Calculated properties

CsCl-type AuTi, at 5 GPa
functional: EAM (force field)
V/N: 17.4 Å³ per atom
experiment: AuTi (Pm-3m) at ambient pressure: volume 17.23 Å³/atom (diffraction)

AsSe3Sn2Te in C2
functional: SevenNet-0 (machine-learned potential)
V/N: 29.8 Å³ per atom

Nb11W in Immm, -1.5% uniaxial strain along [010]
functional: r²SCAN
V/N: 17.8 Å³ per atom

AgNi2IO6 in R3
functional: r²SCAN
remark: not the ground state
V/N: 11.5 Å³ per atom

anticotunnite lithia
functional: PET-MAD-S 1.6+D3(BJ) (machine-learned potential)
V/N: 7.3 Å³ per atom
experiment: Li2O (Fm-3m): volume 8.22 Å³/atom (diffraction)

Au2Ba2F2STe in P4mm
functional: GGA-PBEsol
V/N: 22.0 Å³ per atom

Al2NP in R3m, at 8 GPa
functional: PET-OMat-S (machine-learned potential)
V/N: 14.2 Å³ per atom

Te4Ti3 in C2/m
functional: GGA-PBEsol
V/N: 23.0 Å³ per atom